First-principles data

compound & space group & system & experimental value & method & calculated band gap [eV] \\
\hline
CsMg₂GaSe₄ & No. 121 & - & - & LDA & 1.0 \\
Ge6S2SeTe3 & C2/m & - & - & mBJ & 0.4 \\
tetragonal PtS & - & uniaxial [100] strain of +1% & unstrained PtS (tetragonal, B17, P42/mmc): optical gap = 0.8 eV (polycrystal) & rVV10 & 0.2 \\
HfCoNiSi₃ & No. 160 & at a pressure of 4 GPa & - & HSE06 & 0.0 \\
ScInS₂ & No. 166 & -1.5% equibiaxial strain in (0001) & - & HSE06 & 0.8 \\
Ni₃In₂Se₂ & No. 166 & - & - & LDA & 0.0 \\
Ga₄AsSb₃ & No. 121 & - & GaAs0.25Sb0.75 (alloy, F-43m): band gap = 0.68 eV (polycrystal, 300 K, optical) & B3PW91 & 0.9 \\
TiPtS₂Se₂ & No. 164 & at a pressure of 6 GPa & - & HSE06+D3(BJ) & 0.0 \\
Ge₃O₄ & No. 14 & uniaxial [001] strain of -0.75% & - & mTASK & 3.6 \\
Ag5AlF8 & C2/m & - & - & r2SCAN & 1.1 \\
SrCaBr₂ & No. 166 & uniaxial [1-100] strain of -3% & - & BLYP & 0.0 \\
RbCu3SSe & P3m1 & - & - & DD-PBE0 & 3.1 \\
Ti2Sn & I4/mmm & +2.4% shear strain between [001] and [100] & - & r2SCAN-L & 0.0 \\
BaAl₂H₂ & No. 164 & in the BaGa₂H₂ lattice & - & HSEsol & 0.0 \\
SrRh₂B₂ & No. 70 & - & - & HSE06 & 0.0 \\
ZnSc₂SnN₄ & No. 82 & - & - & HISS & 4.0 \\
GeSi3 & P-4m2 & +3% shear strain between [100] and [001] & - & HSE06 & 0.8 \\
PbGe₂Te₃ & No. 8 & +1% equibiaxial strain in (001) & - & HSE06 & 0.8 \\
magnetite (Fe₃O₄) & - & - & - & HSE06 & 0.0 \\
Ti₃Al₅ & No. 65 & - & - & HSE06 & 0.0 \\
Ti3TaSe6Te2 & P2/m & - & - & HSE06 & 0.0 \\
Pd6InSn & Fm-3m & - & - & rev-vdW-DF2 & 0.0 \\
Mg₂SnO₄ & No. 74 & - & - & r2SCAN+D3(BJ) & 2.3 \\
Ba₂Pd₃ & No. 71 & - & - & r2SCAN & 0.0 \\
fluorite-type CoSi₂ & - & +2% equibiaxial strain in (111) & - & HSE06 & 0.0 \\
P & No. 38 & +1% equibiaxial strain in (001) & unstrained P (black phosphorus, Cmce): band gap = 0.3 eV (bulk) & revPBE0 & 2.3 \\
CuPt-ordered GaAlAs₂ & No. 160 & (0001) biaxial strain, ε∥ = +1.5%, ε⊥ = 0 & - & HSE12s & 1.5 \\
InAl₂BN₄ & No. 111 & at a pressure of 7.5 GPa & - & r2SCAN50 & 6.5 \\
InGa2N3 & Imm2 & at 7.5 GPa & - & HSE06 & 2.1 \\
Sr₂YAgSe₄ & No. 10 & at a pressure of 8 GPa & - & PBEsol & 0.1 \\
In4GaAsSb4 & Imm2 & at 6 GPa & - & r2SCAN & 0.4 \\
1T-HfS₂ & No. 164 & uniaxial [1-100] strain of +2.4% & unstrained HfS2 (CdI2-type layered hexagonal, P-3m1): band gap = 2.01 eV (single crystal, 300 K, optical absorption) & r2SCAN+D3(BJ) & 1.4 \\